Simulation summary

compound	symmetry	case	theory	remark	result	experimental value
CaAl4O7	C2/c	-	HSE06	-	theoretical Eg^dir 5.83 eV	-
As6PdRu	Pn-3, #201	-	r2SCAN+rVV10	-	net spin moment 0.00 μB per atom	-
Re5W3Zr4	R-3m, #166	-	r2SCAN	-	net spin moment 0.00 μB per atom	-
Li5IrPd4In6	F-43m	(110) surface	r2SCAN	on (110), C next to Li, H to Ir	CH4 dissociated-state energy with the fragments next to each other (r2SCAN meta-GGA) 0.64 eV	-
ordered MgTe0.5S0.5	Pnma, #62	-	r2SCAN	-	mean atomic volume 27.5 Å3/atom	-
GaRu3	P6_3/mmc, #194	-	r2SCAN	-	ΔHf 0.04 eV atom⁻¹	-
ordered Ga0.5Al1.5O3	Cm, #8	-	HSE06	-	theoretical Eg^dir 5.88 eV; theoretical band gap with SOC 5.71 eV	Ga0.5Al1.5O3 (alloy, R-3c): band gap 7.88 eV (film, XPS energy-loss onset)
Cu9Ga2IrPd4	Cmmm, #65	-	r2SCAN	-	ρ_calc 10.70 g/cm³; ΔE vs. competing phases 70 meV per atom; cohesive energy (E_coh) 4.19 eV atom⁻¹; D(EF) 0.31 per eV per atom	-
diniobium pentoxide	I-4, #82	-	HSE06	-	theoretical band gap 3.75 eV	Nb2O5 (orthorhombic T-phase, Pbam): band gap 3.42 eV (powder, UV-vis spectroscopy)
antimonic oxide	P2_1, #4	-	HSE06	-	theoretical band gap 2.94 eV	Sb2O5 (phase not stated): band gap 3.0 eV (anodic passive film on the metal)
Cu3Pt4Sb(001)	I4/mmm, #139	slab: large	r2SCAN	-	DFT-r2SCAN H2O adsorption energy -0.63 eV; DFT-r2SCAN NH3 adsorption energy -0.94 eV; adsorption energy of H2O relative to that of NH3 at the r²SCAN level 0.31 eV	-
Bi4As2S3	P-3m1	-	r2SCAN+rVV10	-	ρ_calc 7.57 g/cm³; ΔE vs. competing phases 60 meV per atom; cohesive energy (E_coh) 3.05 eV atom⁻¹	-
F6SbTe2	P-1, #2	-	r2SCAN+rVV10	-	net spin moment 0.00 μB per atom	-
copper(II) metavanadate	P-1, #2	-	r2SCAN+U	-	ρ_calc 4.15 g/cm³; ΔE vs. competing phases 41 meV per atom	-
CS2SnV2	P-3m1, #164	-	r2SCAN	with most of the surface rearranged	flatness of the equilibrium crystal habit 1.63; elongation of the crystal's equilibrium form 1; energy of formation of a 5 nm nanocrystal -0.570 eV atom⁻¹	-
AuCsSe2Te	C2/m, #12	-	r2SCAN+rVV10	-	bulk modulus B0 17 GPa	-